tetragonal CsP3 (cesium phosphide) in I4/mcm, tetragonal; DFT-LDA; volume: 33 Å³/atom
rhombohedral Y2Pt3Zn intermetallic in R-3m, rhombohedral; AM05; volume: 18 Å³/atom
monoclinic Cs2Al2P2S in C2/m, monoclinic; SCAN (remark: doubtful: it includes the strain energy of another functional's geometry); formation energy: -1.0 eV/atom
rhombohedral BaPdCuGa intermetallic in R3m, rhombohedral, +1.5% equibiaxial strain in (0001); r2SCAN meta-GGA (remark: without LO-TO splitting); highest zone-center phonon frequency: 185 cm-1
orthorhombic MgZnO2 (magnesium zinc oxide) in Pmn21, orthorhombic; MACE-MPA-0 (machine-learned potential); volume: 13 Å³/atom
orthorhombic Ca2Mg2Au4AlGa in C222, orthorhombic; r2SCAN meta-GGA; density: 7.960 g/cm³; mean distance to the nearest neighbour: 2.756 Å; lattice constant a: 5.923 Å; lattice constant b: 12.05 Å; lattice constant c: 5.921 Å; mean distance from Al to its 8 nearest neighbours: 2.789 Å
orthorhombic YNaSSe in Cmmm, orthorhombic; r2SCAN meta-GGA (remark: without LO-TO splitting); highest zone-center phonon frequency: 325 cm-1
Sr4PbSe5 in I4/m; HSE06 hybrid DFT; calculated band gap: 2.8 eV
rhombohedral MgCd3Se3S in R3m, rhombohedral; DFT-LDA; formation energy: -0.8 eV/atom
trigonal SrMg2H6 (strontium magnesium hydride) in P-31m, trigonal; LDA (VWN) (remark: doubtful); hole mass (harmonic mean over directions): 0.843 m_e
β-PbO2 in P42/mnm, tetragonal; r2SCAN meta-GGA; volume: 14 Å³/atom; vs observed: volume 13.88 Å³/atom (diffraction)
trigonal BaSnSb2O8 in P-3m1, trigonal; r2SCAN meta-GGA; lowest optical phonon at the zone centre (negative if imaginary): -99.08 cm⁻¹; mean electronic relative permittivity: 3.313; long-wavelength refractive index (mean over directions): 1.820
trigonal Sc2Ge (scandium germanide) in P-3m1, trigonal; DFT-LDA; lowest optical phonon at the zone centre (negative if imaginary): 186.5 cm⁻¹
Zn5S2SeTe2 in I-4m2; HLE17; mean electron effective mass: 0.18 m_e
orthorhombic ZnHgS2 (zinc mercury sulfide) in Pmn21, orthorhombic; r2SCAN meta-GGA; volume: 24 Å³/atom
hexagonal CuSnBi intermetallic in P63mc, hexagonal, P = 1 GPa; HSE06 hybrid DFT (remark: doubtful: it relaxed to a cell whose proportions differ from the given one's by over 8%); lowest optical phonon at the zone centre (negative if imaginary): 36.80 cm⁻¹
monoclinic Sn2HfGeN4 in Cm, monoclinic; r2SCAN meta-GGA; formation energy: -0.4 eV/atom
CaZrP in P4/nmm; DFT (PBEsol); phonon-limited resistivity at 300 K: 20 μΩ cm
ZnSb2Te in R3m; optB88-vdW; formation energy: -0.1 eV/atom
rhombohedral BaCaIrGa intermetallic in R3m, rhombohedral; DFT (PBEsol); density of states within about 0.2 eV of the Fermi level: 0.805 states/eV per atom; shear modulus (Hill average): 8.11 GPa; Young's modulus (Hill average): 22.05 GPa; elastic constant C11: 66.70 GPa; elastic constant C12: 47.61 GPa; elastic constant C13: 10.93 GPa
tetragonal Ba2PdH4 (barium palladium hydride) in I4/mmm, tetragonal; DFT (PBEsol); formation energy: -0.5 eV/atom
WP2 in Cmc21, +6.75% shear strain between [010] and [100]; r2SCAN meta-GGA; mean distance to the nearest neighbour: 2.250 Å; shortest distance from W to its first shell of neighbours: 2.437 Å; longest distance from W to its first shell of neighbours: 2.538 Å
HfGe2 in Cmcm; HSE06 hybrid DFT; lowest optical phonon at the zone centre (negative if imaginary): 80.13 cm⁻¹
tetragonal ZrPtNiZn intermetallic in I-4m2, tetragonal; HSEsol; calculated band gap: 0.0 eV
rhombohedral RbAg2YCl6 (rubidium silver yttrium chloride) in R-3, rhombohedral; TM; volume: 30 Å³/atom
Na3CrH6 in R-3; DFT-LDA; largest spin moment on one atom: 2.646 μB
tetragonal CaAuZn2Si (calcium gold zinc silicide) in I4mm, tetragonal; rMS-RPBEl; volume: 19 Å³/atom
rhombohedral Lu2BiPO6 in R3m, rhombohedral; rev-vdW-DF2 (remark: doubtful); hole mass (harmonic mean over directions): 5.407 m_e
IrPTe in P213; SOGGA11; static dielectric constant: 23
BaSrCrTaO6 in F-43m, at 2 GPa; MACE-MPA-0 (machine-learned potential) (remark: not the ground state; without LO-TO splitting); highest zone-center phonon frequency: 802 cm-1
orthorhombic W2RuPt3Ni2 intermetallic in Fmmm, orthorhombic; DFT (PBEsol); transverse speed of sound in a polycrystal: 2.570 km/s; elastic Debye temperature: 357.7 K
trigonal NaSrInF6 (sodium strontium indium fluoride) in P312, trigonal, P = 2.5 GPa; DFT (PBEsol); lowest optical phonon at the zone centre (negative if imaginary): 48.67 cm⁻¹; mean electronic relative permittivity: 2.154; long-wavelength refractive index (mean over directions): 1.468; birefringence (extraordinary less ordinary index): -0.011